First-principles data

Within r2SCAN meta-GGA, AsBeGa$_3$Te$_4$ in P1 is found to have a ΔH$_f$ of -0.43 eV per atom.
Ba$_2$O$_6$PoTi in R3 was studied in r2SCAN+rVV10, where its ΔH$_f$ equals -2.74 eV per atom.
CCr$_2$Pr$_2$Si$_4$ in Cmmm (spin-unpolarized) was studied in DFT (PBE), where its ΔH$_f$ equals -0.47 eV per atom.
AsCrS in Pca2$_1$ was studied in r2SCAN meta-GGA, where its ΔH$_f$ equals -0.62 eV per atom.
C$_2$H$_2$N$_3$Cl in Cmc2$_1$ was studied in r2SCAN+D4, where its ΔH$_f$ equals 0.17 eV per atom.
F$_2$Mn$_9$O$_8$ in Amm2 was studied in r2SCAN+U, where its ΔH$_f$ equals -2.09 eV per atom.
AlO$_6$Re$_2$ in P2$_1$/c was studied in r2SCAN meta-GGA, where its ΔH$_f$ equals -2.08 eV per atom.
As$_2$MgZr in R$\bar{3}$m was studied in r2SCAN meta-GGA, where its ΔH$_f$ equals -0.98 eV per atom.
B$_2$Ni$_3$Sr in P6/mmm was studied in r2SCAN meta-GGA, where its ΔH$_f$ equals -0.19 eV per atom.
Within r2SCAN meta-GGA, B$_6$Ir$_3$Lu$_2$ in Cmmm is found to have a ΔH$_f$ of -0.70 eV per atom.
ordered Hg$_{0.5}$Cd$_{0.5}$Se in P$\bar{4}$m2 was studied in HSE06+D3, where its ΔH$_f$ equals -0.48 eV per atom.
Within r2SCAN meta-GGA, FeNa$_4$O$_3$ in Cm is found to have a ΔH$_f$ of -1.41 eV per atom. Experiment gives FeNa4O3 (Cc) a formation enthalpy of -1.563 eV/atom (298 K, acid solution calorimetry).
RbHgCl3 in C2/m was studied in r2SCAN+rVV10, where its ΔH$_f$ equals -1.44 eV per atom.
Within r2SCAN meta-GGA, L10 CuNi in P4/mmm is found to have a ΔH$_f$ of 0.08 eV per atom.
Within DFT (PBEsol), CuDy₂O₄ in Cmce is found to have a ΔH$_f$ of -2.79 eV per atom.
Within r2SCAN meta-GGA, B$_2$CCa in R$\bar{3}$m is found to have a ΔH$_f$ of -0.26 eV per atom.
SrOs3Ir3As4 in P-6m2 was studied in DFT (PBE), where its ΔH$_f$ equals -0.11 eV per atom.
Within r2SCAN meta-GGA, FeCo3Rh4 in Im-3m is found to have a ΔH$_f$ of -0.06 eV per atom.
Within r2SCAN meta-GGA, CuO$_3$Sm in Pnma is found to have a ΔH$_f$ of -2.25 eV per atom.
Within DFT (PBE), Re$_3$RuZr$_2$ in P6$_3$/mmc is found to have a ΔH$_f$ of -0.38 eV per atom.
Within r2SCAN meta-GGA, Zn3Si2S7 in C2221 is found to have a ΔH$_f$ of -0.86 eV per atom.
Within r2SCAN meta-GGA, B2 PdZr in Pm$\bar{3}$m is found to have a ΔH$_f$ of -0.58 eV per atom. As measured, PdZr (Cm) has a formation enthalpy of -122.6 kJ/mol (high-temperature mixing calorimetry at 1400 K).
LiGaVO4 in C2 was studied in r2SCAN meta-GGA, where its ΔH$_f$ equals -2.34 eV per atom.
ClIrTh in P4/nmm was studied in r2SCAN+rVV10, where its ΔH$_f$ equals -1.50 eV per atom.